DFT results

[HISS] Be2CdSe3 (beryllium cadmium selenide) (space group Cc, No. 9): calculated band gap E_g = 3.78 eV
[HSE06] MgZn2Sn2Se5 (magnesium zinc tin selenide) (space group R3m, No. 160): average volume per atom = 22.5 Å3/atom
[r2SCAN+SOC] Sr4ZnMg (space group P4/mmm): N(E) within ~0.2 eV of E_F = 0.907 states/eV per atom
[MACE-MPA-0 (machine-learned potential)] Zr4ZnSnC2 (zirconium zinc tin carbide) (space group P-6m2, No. 187) (remark: without LO-TO splitting): top zone-centre optical mode = 453 1/cm
[PBEsol] In4AlP5 (indium aluminum phosphide) (space group Imm2, No. 44): E_f = -0.28 eV atom⁻¹
[r2SCAN50] As4Se5 (space group P2_1/m, No. 11), at p = 1.5 GPa: calculated band gap E_g = 3.77 eV
[WC] Cs2PdTe2 (space group Immm): calculated band gap E_g = 0.71 eV
[r2SCAN] Ga4AlP2N2Sb (space group Imm2): E_f = -0.33 eV atom⁻¹
[HSE06+BSE] magnesium carbodiimide (MgCN2) (space group R-3m, No. 166): exciton binding energy (lowest direct state) = 1.447 eV, refractive index at 589 nm including excitonic effects = 1.941
[PBEsol+U] GdSc4 (space group I4/mmm): net magnetization = 0.00 μB per atom
[r2SCAN] A15 wolfram, uniaxially strained by +1% along [110]: average volume per atom = 16.2 Å3/atom [expt.: unstrained W (Pm-3n): volume = 16.42 Å³/atom (diffraction)]
[r2SCAN] HfTiNbGa (space group Cmm2): lattice constant a = 4.756 Å, b-axis length = 4.761 Å, lattice parameter c = 6.319 Å, mass density = 9.029 g/cm3, mean nearest-neighbor separation = 2.822 Å, average distance between Hf and its 14 nearest neighbours = 3.080 Å
[PBEsol] GaAl3P2As2 (space group Pmm2, No. 25), at p = 6 GPa: average volume per atom = 20.2 Å3/atom
[PBEsol] BaCoRhGe2 (barium cobalt rhodium germanide) (space group I-4m2, No. 119): bulk modulus K = 73 GPa
[HSE06] Hf3Al2B4 (hafnium aluminum boride) (space group R32, No. 155), uniaxially strained by -1.6% along [1-100]: calculated band gap E_g = 0.00 eV
[r2SCAN] InB4NSb4 (space group R3m, No. 160): E_f = 0.21 eV atom⁻¹
[LDA] Sc3In2N5 (scandium indium nitride) (space group I4/mmm, No. 139): polycrystalline shear modulus in the Voigt-Reuss-Hill approximation = 134.7 GPa, aggregate Young's modulus Y (VRH) = 333.5 GPa, C11 = 418.2 GPa, C12 = 96.53 GPa, C13 = 132.3 GPa
[PET-OMat-S (machine-learned potential)] LaVO4 (space group I41/a): average volume per atom = 13.8 Å3/atom [expt.: LaVO4 (P21/c): volume = 13.91 Å³/atom (diffraction)]
[EAM (force field)] intermetallic TiW4 (space group R-3m, No. 166): polycrystalline shear modulus in the Voigt-Reuss-Hill approximation = 126.6 GPa, aggregate Young's modulus Y (VRH) = 322.9 GPa, C11 = 422.0 GPa, C12 = 159.8 GPa, C13 = 143.6 GPa, C33 = 417.2 GPa
[r2SCAN] intermetallic VPd3 (space group R-3m, No. 166): average volume per atom = 14.6 Å3/atom [expt.: VPd3 (I4/mmm): volume = 14.34 Å³/atom (diffraction)]
[LDA] In3Ga3SSe5 (space group Cm): calculated lowest direct bandgap = 0.502 eV
[revTPSS] post-aragonite strontium carbonate (remark: doubtful: it includes the strain energy of another functional's geometry): E − E(R3m) = 56.28 meV/atom
[PBEsol] In4GaP4Bi (space group Imm2, No. 44): calculated band gap E_g = 0.00 eV
[WC] BaInCu2 (space group R3m): E_f = -0.13 eV atom⁻¹